{"formula": "YTl₂GaSe₄", "sg": "P2/m", "xc": "PET-OMat-S (machine-learned potential)", "heat of formation [eV atom⁻¹]": -0.86}
{"formula": "half-Heusler TaFeSb", "xc": "MS2", "heat of formation [eV atom⁻¹]": -0.28}
{"formula": "Ir2Co3Ni", "sg": "C2/m", "xc": "DFT (PBEsol)", "heat of formation [eV atom⁻¹]": 0.05}
{"formula": "Sr₄In₂PN", "sg": "Amm2", "xc": "DFT (PBE)", "heat of formation [eV atom⁻¹]": -0.57}
{"formula": "SrMn2VO6", "sg": "C2/m", "xc": "PBE+U", "heat of formation [eV atom⁻¹]": -2.38}
{"formula": "BiSb", "sg": "P4/mmm", "case": "started as P4/mmm", "xc": "r2SCAN meta-GGA", "heat of formation [eV atom⁻¹]": 0.08}
{"formula": "MoNi", "sg": "P4/mmm", "xc": "DFT-LDA", "heat of formation [eV atom⁻¹]": -0.02}
{"formula": "Mo3AlC2", "sg": "P63/mmc", "xc": "SCAN", "remark": "doubtful: it includes the strain energy of another functional's geometry", "heat of formation [eV atom⁻¹]": -0.03}
{"formula": "In₄GeO₈", "sg": "C2/m", "xc": "revPBE+D3", "heat of formation [eV atom⁻¹]": -1.51}
{"formula": "PbHgSSe", "sg": "P3m1", "xc": "DFT (PBEsol)", "remark": "doubtful: it includes the strain energy of another functional's geometry", "heat of formation [eV atom⁻¹]": -0.22}
{"formula": "IrPt₃GeSi₃", "sg": "Pm", "xc": "SevenNet-0 (machine-learned potential)", "heat of formation [eV atom⁻¹]": -0.64}
{"formula": "Si4GeSn3", "sg": "P2", "xc": "MS2", "remark": "doubtful: it includes the strain energy of another functional's geometry", "heat of formation [eV atom⁻¹]": 0.16}
{"formula": "WPtS4", "sg": "P2/m", "xc": "r2SCAN+rVV10", "heat of formation [eV atom⁻¹]": -0.45}
{"formula": "Cd₂GaTaP₄", "sg": "Pmm2", "xc": "DFT-LDA", "heat of formation [eV atom⁻¹]": -0.06}
{"formula": "Li₂BiPF₁₂", "sg": "P1̄", "xc": "DFT (PBE)", "heat of formation [eV atom⁻¹]": -2.44}
{"formula": "SnHg₂SeTe₂", "sg": "P3̄m1", "xc": "TPSS", "remark": "doubtful: it includes the strain energy of another functional's geometry", "heat of formation [eV atom⁻¹]": -0.15}
{"formula": "SnGeN₂", "sg": "P6̄m2", "xc": "SevenNet-l3i5 (machine-learned potential)", "remark": "doubtful: it includes the strain energy of another functional's geometry", "heat of formation [eV atom⁻¹]": 0.66}
{"formula": "rock-salt cesium bromide", "sg": "Fm3̄m", "xc": "r2SCAN meta-GGA", "heat of formation [eV atom⁻¹]": -2.12, "experimental value": "CsBr (Pm-3m): formation enthalpy -405.8 kJ/mol (298.15 K, evaluated thermochemical data)"}
{"formula": "ScTaB₄", "sg": "Pmmm", "xc": "r2SCAN meta-GGA", "remark": "doubtful: it includes the strain energy of another functional's geometry", "heat of formation [eV atom⁻¹]": -0.93}
{"formula": "Fe₂CoCu", "sg": "I4/mmm", "xc": "WC", "remark": "doubtful: it includes the strain energy of another functional's geometry", "heat of formation [eV atom⁻¹]": 0.09}
{"formula": "Zn₆SSe₅", "sg": "R3", "xc": "r2SCAN meta-GGA", "heat of formation [eV atom⁻¹]": -0.86}
{"formula": "NbW2MoSe8", "sg": "Pmm2", "xc": "TPSS", "remark": "doubtful: it includes the strain energy of another functional's geometry", "heat of formation [eV atom⁻¹]": -0.65}
{"formula": "AlBN2", "sg": "R32", "xc": "LAK", "remark": "doubtful: it includes the strain energy of another functional's geometry", "heat of formation [eV atom⁻¹]": -1.04}
{"formula": "Ba₂SrZr₃O₉", "sg": "P4/mmm", "xc": "LAK", "remark": "doubtful: it includes the strain energy of another functional's geometry", "heat of formation [eV atom⁻¹]": -3.63}
{"formula": "PbTi₂SnO₆", "sg": "P4/mmm", "xc": "DFT-LDA", "remark": "doubtful: it includes the strain energy of another functional's geometry", "heat of formation [eV atom⁻¹]": -2.52}
{"formula": "silver chromium disulfide", "sg": "R3m", "xc": "DFT (PBE)", "heat of formation [eV atom⁻¹]": -0.48}
{"formula": "ZrSn₃S₈", "sg": "Pm", "xc": "DFT-LDA", "remark": "doubtful: it includes the strain energy of another functional's geometry", "heat of formation [eV atom⁻¹]": -0.77}
{"formula": "Pd₆ZnBBi", "sg": "P6̄", "xc": "r2SCAN meta-GGA", "heat of formation [eV atom⁻¹]": -0.26}
{"formula": "ZrNb₄VN₆", "sg": "P3m1", "xc": "PET-OMat-S (machine-learned potential)", "heat of formation [eV atom⁻¹]": -1.07}
{"formula": "Ba2ScTaO6", "sg": "P4/mmm", "xc": "DFT (PBE)", "remark": "doubtful: it includes the strain energy of another functional's geometry", "heat of formation [eV atom⁻¹]": -3.12}
{"formula": "Ni2Ti2O7", "sg": "C2/m", "xc": "PBE+U", "heat of formation [eV atom⁻¹]": -2.15}
{"formula": "WMoAl10", "sg": "P312", "xc": "SCAN", "remark": "doubtful: it includes the strain energy of another functional's geometry", "heat of formation [eV atom⁻¹]": -0.22}